Computed values

Within DFT (r2SCAN), Ag5NiSn2 (space group Pmm2) (remark: doubtful: it includes the strain energy of another functional's geometry) is found to have an E_form of 0.1 eV per atom.
Within WC, MnPdGe (space group P-62m) is found to have a magnetic moment per atom of 1.1 μ_B/atom. In the lab, MnPdGe (P-62m) shows a net moment of 1.17 μB/atom (at 6 K).
Within DFT (PBEsol), a neutral oxygen vacancy in a sheet of thallous oxide (Tl2O) (36-atom cell) (remark: doubtful) is found to have an electron work function of 4.0 eV.
RuIr2NiSi8 (space group Pmmm) was studied in DFT (PBE), where its density of electronic states g(E) within roughly 0.4 eV on either side of the Fermi level equals 0.347 states/eV per atom.
A neutral carbon vacancy in δ-tungsten carbide (36-atom cell, C-rich) was studied in DFT (PBEsol), where its E_form equals 2.8 eV.
Within DFT (PBE), In2AlAsN2 (space group Cm) (remark: doubtful) is found to have a density of electronic states g(E) within roughly 0.4 eV on either side of the Fermi level of 0.172 states/eV per atom.
Within DFT (r2SCAN), a chlorine dopant on a phosphorus site (site 7 of 8) in YTh3P8 (space group Pm) (1 in 16) is found to have a substitutional energy of -2.6 eV.
Within DFT (PBE), the (100) surface of TiNbO4 (space group Cmmm) (13.2 Å film) is found to have a specific surface energy of 0.6 J m⁻².
Within DFT (r2SCAN), beta-cristobalite SiO2 (space group I-42d) is found to have a V/N of 15 Å³/atom. When SiO2 (P3221) is measured, the volume is 12.55 Å³/atom (diffraction).
Within DFT-LDA, the (11-20) surface of In2AlSb3 (space group P3m1) (4.5 Å film) is found to have an ionization potential of 5.0 eV.
Within DFT (r2SCAN), the (010) surface of In2AlP3 (space group Cc) (7.0 Å film) is found to have a nearest-neighbor distance averaged over all atoms of 2.397 Å, a vertical distance between the film's topmost and bottommost nuclei of 5.459 Å and a shortest interatomic distance d_min of 2.275 Å.
The (100) surface of ordered Ga0.4Al0.6As (space group Imm2) (4.1 Å film) was studied in DFT-LDA, where its ionization potential equals 5.7 eV.
The (100) surface of ε-Cu3Sn (space group Pmmn) (6.4 Å film) was studied in DFT (PBEsol), where its specific surface energy equals 1.1 J m⁻².
Mg3AlBS6 (space group Pmn2_1) was studied in PBE+D3(BJ) (remark: doubtful), where its electron effective mass equals 1.56 m₀.
A sheet of HfTiS4 (space group P2/m) (1 layer) was studied in DFT (PBEsol), where its theoretical E_g equals 0.4 eV.
Within hybrid DFT (HSE06), a lead dopant on a scandium site in a sheet of ScSbTe3 (1 in 4) (remark: doubtful) is found to have an electron work function of 5.4 eV.
Within r²SCAN+rVV10, a neutral native tin interstitial in alpha-stannous oxide (space group P4/nmm) (32-atom cell, O-rich) (remark: doubtful: it includes the strain energy of another functional's geometry) is found to have an E_form of 7.2 eV.
Within rev-vdW-DF2, the (100) surface of Ta2Se (space group P4/nmm) (8.4 Å film) is found to have a density of electronic states g(E) within roughly 0.2 eV on either side of the Fermi level of 1.053 states/eV per atom.
In15SnSb12As4 (space group R3m) was studied in DFT (PBE), where its unit cell dimension a equals 18.52 Å and its lattice parameter c equals 11.31 Å.
Within DFT (PBE), CoPtGeSi (space group P2_1) is found to have a unit cell dimension a of 4.891 Å, a b-axis lattice constant of 4.598 Å, a lattice parameter c of 5.008 Å, a ρ_calc of 10.62 g/cc, a nearest-neighbor distance averaged over all atoms of 2.400 Å and a lattice parameter β (conventional cell) of 99.85 °.
The (010) surface of ordered GaAs0.2Sb0.8 (space group Cm) (4.3 Å film) was studied in DFT-LDA, where its ionization potential equals 4.9 eV.
Within PBE+D3(BJ), the (11-20) surface of CaAl2PbSi (space group P3m1) (6.5 Å film) is found to have an ionization potential of 3.9 eV.
ordered Na0.25Li0.75F (space group Pm-3m) was studied in r²SCAN+D4, where its average high-frequency dielectric constant equals 1.933, its static refractive index n(0) averaged over directions equals 1.390 and its refractive index difference n_e − n_o equals 0.000.
The (11-20) surface of ordered InAs0.5P0.5 (space group P3m1) (8.4 Å film) was studied in DFT (r2SCAN), where its ionization potential equals 5.5 eV.